Computed values

According to HSE06 hybrid DFT, M-type lutetium orthotantalate has a theoretical maximum bandgap in the neighbourhood of the Fermi energy of 5.653 eV and a theoretical HOMO-LUMO energy gap ΔEHL of 5.653 eV.
At the EAM (force field) level, FeCo3Pt2Ni6 (Immm) shows a Hill shear modulus of 64.56 GPa, an E_VRH of 174.0 GPa, a maximum phonon frequency at Γ (simulation cell) of 300.7 cm-1, an alloy formation enthalpy from the Immm parent compounds FePt5Ni6 and FeCo5Ni6 of -23.96 meV atom⁻¹, a VRH Poisson's ratio of 0.347 and a polycrystalline longitudinal sound velocity of 4.819 km s⁻¹.
According to GGA-PBEsol, the BaCd2 (110) surface (Imma) (8.8 Å film) has a theoretical E_gap of 0.00 eV.
According to HISS+SOC, the AlBiO4 (100) surface (Cmmm) (9.7 Å film) has a theoretical E_gap of 0.00 eV.
According to r2SCAN meta-GGA, a substitutional Sc impurity at the Hf site in HfCoSi (Pnma) (1 in 8) has an a of 6.366 Å, a lattice parameter b of 3.834 Å, a unit-cell edge length c of 7.002 Å, a ⟨dNN⟩ (dopant site, 16-fold coordination) of 2.963 Å and a ΔV/V (per-atom volumes) of 0.176 %.
In experiments on undoped AlN (zincblende, F-43m), the band gap is 5.4 eV (298 K). According to HSE06 hybrid DFT, a substitutional Sb impurity at the Al site in AlN (aluminium nitride) (F-43m) (1 in 27) has a theoretical maximum bandgap in the neighbourhood of the Fermi energy of 3.111 eV, a theoretical HOMO-LUMO energy gap ΔEHL of 0.469 eV, a net μ_spin per cell of 0.000 Bohr magnetons and a maximum spin magnetic moment on a single atom of 0.000 Bohr magnetons.
According to GGA-PBEsol, the (101) surface of Co5InAl4 (P4/mmm) (5.6 Å film) has a surface energy γ of 2.61 J/m2.
At the EAM (force field) level, PdPt3Ni6 (Pm) shows a polycrystalline transverse sound velocity of 1.942 km s⁻¹ and a Debye temperature from elastic wave velocities of 283.0 K.
According to r2SCAN meta-GGA, the NiCu2Al (100) surface (I-4m2) (9.1 Å film) has a surface energy γ of 1.92 J/m2.
According to GGA-PBEsol, the MgSnBi2 (110) surface (I-42d) (11.9 Å film) has a surface energy γ of 0.39 J/m2.
According to N12, a substitutional Ga impurity at the Zn site in kesterite-type Cu2ZnGeTe4 (1 in 4) (remark: doubtful: it includes the strain energy of another functional's geometry) has a ΔE_sub of 0.32 eV.
According to GGA-PBEsol, CaSc4Pd5 (P4/mmm) has a bulk modulus B0 of 102 GPa.
At the r2SCAN meta-GGA level, a substitutional Na impurity at the Ca site (8-fold site) in Ca3Ir2Si4 (C2/m) (1 in 9) shows an a of 11.10 Å, a lattice parameter b of 4.129 Å, a unit-cell edge length c of 8.006 Å, a ⟨dNN⟩ (dopant site, 8-fold coordination) of 3.225 Å and a ΔV/V (per-atom volumes) of 0.274 %.
According to r2SCAN meta-GGA, O substituting for N (site 3 of 3) in Ti4VC2N3 (R3m) (1 in 12) has a ΔE_sub of -2.13 eV.
According to r2SCAN meta-GGA, a neutral Ga-on-Al antisite (site 3 of 4) in GaAl7N8 (Fmm2) (64-atom cell, from the pure elements) has a defect formation enthalpy ΔHf of 2.42 eV.
As measured, FeAl (Pm-3m) has an ordered moment of 0 μB (for Fe). At the r2SCAN meta-GGA level, FeAl (iron monoaluminide) (Imma) shows a density of electronic states g(E) within roughly 0.2 eV on either side of the Fermi level of 0.550 states/eV per atom, an average electron speed at the Fermi level of 3.984 10⁵ m/s, a near-EF spin polarization of -52.25 % and a maximum spin magnetic moment on a single atom of 2.416 Bohr magnetons.
According to GGA-PBEsol, a substitutional F impurity at the O site (site 1 of 4) in ordered Cd0.25Zn0.75O (P21) (1 in 16) has a ΔE_sub of -0.49 eV.
According to HSE06 hybrid DFT, a substitutional P impurity at the S site in Lu2S2Te (Immm) (1 in 10) (remark: doubtful: it includes the strain energy of another functional's geometry) has a ΔE_sub of 3.18 eV.
According to GGA-PBEsol, a substitutional Si impurity at the O site in pyrite iridium(IV) oxide (1 in 32) has a ΔE_sub of 2.39 eV.
According to r2SCAN+SOC, a neutral Zr vacancy in ordered Hf0.6Zr0.2Ti0.2N (R3m) (40-atom cell, from the pure elements) (remark: doubtful: it includes the strain energy of another functional's geometry) has a defect formation enthalpy ΔHf of 1.99 eV.
According to r2SCAN meta-GGA, Ti3TaN (Pm-3m) has an atomic volume of 14.4 Å^3/atom.
At the r2SCAN meta-GGA level, a neutral In vacancy in Sr5InGe2 (Fmmm) (32-atom cell, from the pure elements) shows a defect formation enthalpy ΔHf of 1.33 eV.
According to r2SCAN meta-GGA, a substitutional vanadium impurity at the Ga site in Ti2GaC MAX phase (P63/mmc) (1 in 8) has an a of 3.057 Å, a unit-cell edge length c of 13.44 Å, a ⟨dNN⟩ (dopant site, 12-fold coordination) of 2.949 Å and a ΔV/V (per-atom volumes) of -0.108 %.
According to HSE06 hybrid DFT, the (010) surface of La5RuSn2 (Pbam) (12.5 Å film) has a work function of 2.87 eV.
At the HSE06 hybrid DFT level, the NbRuNiAl (100) surface (I-4m2) (4.0 Å film) shows a work function of 3.87 eV.
At the BEEF-vdW level, Cl substituting for F in rutile NiF2 (P42/mnm) (1 in 16) (remark: doubtful: it includes the strain energy of another functional's geometry) shows a ΔE_sub of 2.31 eV.
According to vdW-DF, a substitutional Mn impurity at the Nb site in Ba2LaNbO6 (C2/m) (1 in 4) (remark: doubtful: it includes the strain energy of another functional's geometry) has a ΔE_sub of 5.57 eV.
At the GGA-PBEsol level, NbCo6Al5 (Cmmm) shows a polycrystalline longitudinal sound velocity of 6.826 km s⁻¹, a polycrystalline transverse sound velocity of 3.682 km s⁻¹ and a Debye temperature from elastic wave velocities of 537.4 K.
At the GGA-PBEsol level, Zr substituting for Fe in hcp Fe (P63/mmc) (1 in 36) (remark: doubtful) shows a density of electronic states g(E) within roughly 0.4 eV on either side of the Fermi level of 1.280 states/eV per atom, a near-EF spin polarization of -1.34 % and a maximum spin magnetic moment on a single atom of 1.078 Bohr magnetons.
According to HSEsol+SOC, a sheet of Sr2TeBr2 (R-3m) (1 layer) has a theoretical minimum vertical band gap of 3.906 eV.
According to GGA-PBEsol, CaSn2Te3 (P-3m1) has a bulk modulus B0 of 44 GPa.
According to r2SCAN meta-GGA, the CoNi2 (001) surface (Immm) (11.0 Å film) has a total magnetic moment per atom of 1.09 μB/atom.